Simulation summary

[PBEsol with its own U and V] γ-silver tungstate, structure relaxed at the r²SCAN level: calculated band gap = 1.48 eV; vs measured: band gap = 3.21 eV (powder, diffuse reflectance)
[BLYP] vacancy-ordered double perovskite Cs2TeBr6 (Fm-3m): lattice constant a = 11.753 Å; vs measured: a = 10.919 Å (cubic)
[r²SCAN+D4] scheelite-type barium tungstate: static dielectric constant = 8.6; vs measured: static permittivity = 8.1 (scheelite, ceramic, microwave frequency)
[PBEsol] cubic perovskite TlMnCl3 (Pm-3m): bulk modulus = 40 GPa